Cr5Ru3 (space group Cmmm), on the lattice of Cr5Fe3; GGA-PBEsol; bulk modulus B 465 GPa
bismuth disulfide (space group C2/m, No. 12), +0.8% uniaxial strain along [001]; GW (G0W0@r²SCAN); theoretical minimum direct energy gap 1.822 eV
SrVSbO6 (space group P-1), P-1 order with 33% unlike pairs; PET-OMat-S (machine-learned potential); atomic volume 14.6 A^3/atom
CaNaAuGeS4 (space group C2, No. 5); sX-LDA; theoretical band gap 2.38 eV
CSi5 (space group C222, No. 21), +4.5% biaxial strain in the (010) plane; GGA-PBEsol; strain energy Es 37.71 meV per atom; ⟨σ∥⟩ (tension positive) 7.725 GPa
Ca2LaInSi (space group I4mm, No. 107), -1.5% biaxial strain in the (001) plane, other dimensions held; v2-sregTM; mean density of states in a window of roughly ±0.2 eV centred on EF 0.979 states/eV per atom
HfTiCSi (space group Pm, No. 6), +3% biaxial strain in the (100) plane; GGA-PBEsol; atomic volume 14.4 A^3/atom
HfSSe (space group C2/m), at 3 GPa; r²SCAN+D3(BJ); electron effective mass 0.51 m_0
IrNi (space group I41/amd); HSE; theoretical band gap 0.00 eV
Mn8Ge (space group I4/mmm, No. 139); HSE; mean density of states in a window of roughly ±0.2 eV centred on EF 0.514 states/eV per atom
Fe3AlSiGe (space group P4mm, No. 99); RPA@r²SCAN; E − E(P4/mmm ordering) -13.31 meV per atom
SO2 (space group Aea2), +2% uniaxial strain along [010], other dimensions held; HSE06+D3; theoretical band gap 4.59 eV
Sr4AuCd3 (space group Pmm2, No. 25); SevenNet-0 (machine-learned potential); bulk modulus B 25 GPa
Nb5Ge3 (space group I4/mcm, No. 140), at 5 GPa; HSE; atomic volume 16.2 A^3/atom
UCuAs2 (space group P4/nmm, No. 129), +1% biaxial strain in the (001) plane; HSE (remark: doubtful: differences from other cells or methods may come from unequal k-meshes, smearings or other settings); maximum site-projected spin moment 2.015 Bohr magnetons
Sc2S2Te (space group I4/mmm); SevenNet-l3i5 (machine-learned potential); C11 80.48 GPa; C12 53.00 GPa; C13 25.37 GPa; C33 101.6 GPa; C44 -43.06 GPa
NbCrF6 (space group P4/mmm, No. 123); PET-OMat-S (machine-learned potential); C11 77.20 GPa; C12 64.61 GPa; C13 11.17 GPa; C33 231.4 GPa; C44 9.88 GPa
FrLiHgTe2 (space group I-4m2); HSE; atomic volume 35.1 A^3/atom
C6H12AgN2O8 (space group P-1, No. 2), at 2 GPa; rVV10; atomic volume 8.5 A^3/atom
Ti2PdNi3Al2 (space group P3m1); r²SCAN; theoretical band gap 0.00 eV
LaPtNiIn2 (space group P4/nmm); PBEsol+DMFT; maximum dynamically screened moment of a d shell in the paramagnetic state 0.085 Bohr magnetons; largest equal-time local magnetic moment of any d shell 0.969 Bohr magnetons; m*/m_band 1.121
LiO4Cl (space group P4_2/nmc, No. 137); GGA-PBEsol (remark: without LO-TO splitting); ω_max(Γ) 1104 cm⁻¹
Ti2InN MAX phase, +0.8% biaxial strain in the (10-10) plane; PBEsol+DMFT; maximum dynamically screened moment of a d shell in the paramagnetic state 0.123 Bohr magnetons; largest equal-time local magnetic moment of any d shell 1.563 Bohr magnetons; m*/m_band 1.213
MoAl5 (space group P321); GGA-PBEsol; atomic volume 15.2 A^3/atom [measured: volume = 15.45 Å³/atom (diffraction)]